compound	symmetry	system	theory	remark	volume [Å³ per atom]	experimental value
HfSiC2	P-4m2	-2% uniaxial strain along [100]	PBE	-	13.2	-
CaF2-type PtGa<sub>2</sub>	-	-	r2SCAN	-	17.4	volume = 17.21 Å³/atom (diffraction)
CdHg3Se4	P-43m	-	LDA	-	28.0	-
ZnCdTe<sub>2</sub>	P-4m2, tetragonal	-	PET-OMAD-S+D3(BJ) (machine-learned potential)	-	29.9	-
BaAlSiH	P3m1, trigonal	-	PET-MAD-S 1.6 (machine-learned potential)	-	21.2	-
soda niter (NaNO<sub>3</sub>)	-	-	PBEsol	-	12.4	volume = 12.69 Å³/atom (diffraction)
antifluorite Be<sub>2</sub>C	-	under an applied pressure of 15 GPa	PET-OMAD-S (machine-learned potential)	-	6.3	Be2C (Fm-3m) at ambient pressure: volume = 6.77 Å³/atom (diffraction)
Ir<sub>3</sub>Ni	P-6m2, hexagonal	-	PET-OMAD-S (machine-learned potential)	-	13.3	-
Ti	Fm-3m, cubic	-	LDA	-	16.1	Ti (P63/mmc): volume = 17.66 Å³/atom (diffraction)
NaN3	R-3m	+2% uniaxial strain along [11-20]	PBEsol	doubtful: the cells may differ in a second way, such as a distortion that only some of them made, so their differences needn't come from the stated change	14.4	-
zinc-blende CdSe	F-43m	-	rSCAN	-	28.7	CdSe (P63mc): volume = 28.05 Å³/atom (diffraction)
PtAl<sub>4</sub>	I4/mmm, tetragonal	-	EAM (force field)	-	15.8	-
rock salt ScP	Fm-3m, cubic	under an applied pressure of 8 GPa	r2SCAN	-	17.6	ScP (Fm-3m) at ambient pressure: volume = 18.74 Å³/atom (diffraction)
TiZr<sub>3</sub>N<sub>4</sub>	I4/mmm, tetragonal	-	r2SCAN	-	11.5	-
O3-NaScO<sub>2</sub>	-	(0001)-plane biaxial strain: -1%	PBEsol	-	11.4	unstrained NaScO2 (R-3m): volume = 11.77 Å³/atom (diffraction)
GaAlAs<sub>2</sub>	R-3m, rhombohedral	-	r2SCAN	-	18.7	-
L10 PtZn	P4/mmm, tetragonal	-	optB88-vdW	-	14.8	volume = 14.40 Å³/atom (diffraction)
InBP<sub>2</sub>	P-4m2, tetragonal	-	PBEsol	-	17.5	-
hexagonal LiO	P63/mmc	at 4.5 GPa	PBEsol	-	7.6	LiO (P63/mmc) at ambient pressure: volume = 8.37 Å³/atom (diffraction)
B<sub>2</sub>PN	P-4m2, tetragonal	-	LDA	-	8.4	-
body-centered cubic Na	-	(110)-plane biaxial strain: -1%	rVV10	-	34.4	unstrained Na (Im-3m): volume = 37.98 Å³/atom (78 K, diffraction)
NbRh	P4/mmm, tetragonal	-	LAK	-	16.6	volume = 15.38 Å³/atom (diffraction)
half-Heusler TiCoAs	-	-	PBEsol	-	14.2	-
TaTiC<sub>2</sub>	P4/mmm, tetragonal	-	r2SCAN	-	10.7	-